SnFe6Y12 in Im-3 by r2SCAN + spin-orbit coupling -> spin-only magnetisation 0.22 T
Fe3V5 in P4/mmm by r2SCAN + spin-orbit coupling -> spin-only magnetisation 0.10 T
AlIrMnCr in F-43m by r2SCAN + spin-orbit coupling -> spin-only magnetisation 0.22 T
GaCo3Fe2 in P-3m1 by r2SCAN + spin-orbit coupling -> spin-only magnetisation 1.70 T
Co2MnMo in Fm-3m by r2SCAN + spin-orbit coupling -> spin-only magnetisation 1.55 T
TiLiI4 in P2/m by r2SCAN + spin-orbit coupling -> spin-only magnetisation 0.06 T
MnNi4Au in F-43m by r2SCAN + spin-orbit coupling -> spin-only magnetisation 0.96 T
AlMn2V3 in P4mm by r2SCAN + spin-orbit coupling -> spin-only magnetisation 0.38 T
Fe7Mn in Im-3m by r2SCAN + spin-orbit coupling -> spin-only magnetisation 2.66 T
Lu2Mn2O7 in Fd-3m by r2SCAN + spin-orbit coupling -> spin-only magnetisation 0.59 T; vs experiment: saturation moment per atom = 0.4727 μB (powder, 5 K, magnetization versus field)
InNi4Ca in F-43m by r2SCAN + spin-orbit coupling -> spin-only magnetisation 0.10 T
Ni15FeSb4 in P4/mmm by r2SCAN + spin-orbit coupling -> spin-only magnetisation 0.31 T
ZnCoMn in I4mm by r2SCAN + spin-orbit coupling -> spin-only magnetisation 1.49 T
Al7Cr in Fm-3m by r2SCAN + spin-orbit coupling -> spin-only magnetisation 0.33 T
In2Ni9Mn in P4/mmm by r2SCAN + spin-orbit coupling -> spin-only magnetisation 0.60 T
Fe3VSc2 in P63/mmc by r2SCAN + spin-orbit coupling -> spin-only magnetisation 0.33 T
Ti3CoNi2 in P-3m1 by r2SCAN + spin-orbit coupling -> spin-only magnetisation 0.20 T
Cr2Mn3Ge3O12 in Ia-3d by r2SCAN + spin-orbit coupling -> spin-only magnetisation 1.12 T; vs experiment: saturation moment per atom = 0.51 μB (garnet, extrapolated to 0 K; not saturated at 60 kOe)
CrMnRhGa in F-43m by r2SCAN + spin-orbit coupling -> spin-only magnetisation 0.22 T
MnCo2Si in P4/mmm by r2SCAN + spin-orbit coupling -> spin-only magnetisation 1.33 T; vs experiment: MnCo2Si (L21, Fm-3m): saturation magnetisation = 1.256 T
NiCoMnGe in F-43m by r2SCAN + spin-orbit coupling -> spin-only magnetisation 1.44 T; vs experiment: NiCoMnGe (alloy, Fm-3m): saturation moment per atom = 1.025 μB (5 K, magnetisation isotherm to 50 kOe)
NiCoSc2 in Fm-3m by r2SCAN + spin-orbit coupling -> spin-only magnetisation 0.20 T
V4CuSe8 in F-43m by r2SCAN + spin-orbit coupling -> spin-only magnetisation 0.26 T
CrBa2H6 in Fm-3m by r2SCAN + spin-orbit coupling -> spin-only magnetisation 0.27 T
CrRa2H6 in Fm-3m by r2SCAN + spin-orbit coupling -> spin-only magnetisation 0.25 T
HfCoNiGa in F-43m by r2SCAN + spin-orbit coupling -> spin-only magnetisation 0.42 T
Mn2CrSi in Fm-3m by r2SCAN + spin-orbit coupling -> spin-only magnetisation 0.84 T
TaFeNiAl in F-43m by r2SCAN + spin-orbit coupling -> spin-only magnetisation 0.44 T
Zn2Co2Mn in R-3m by r2SCAN + spin-orbit coupling -> spin-only magnetisation 1.18 T
Ti3Co2Ga in P4/mmm by r2SCAN + spin-orbit coupling -> spin-only magnetisation 0.39 T
RhFeSc2 in P4/mmm by r2SCAN + spin-orbit coupling -> spin-only magnetisation 0.26 T
Rh12FeB6 in Im-3 by r2SCAN + spin-orbit coupling -> spin-only magnetisation 0.40 T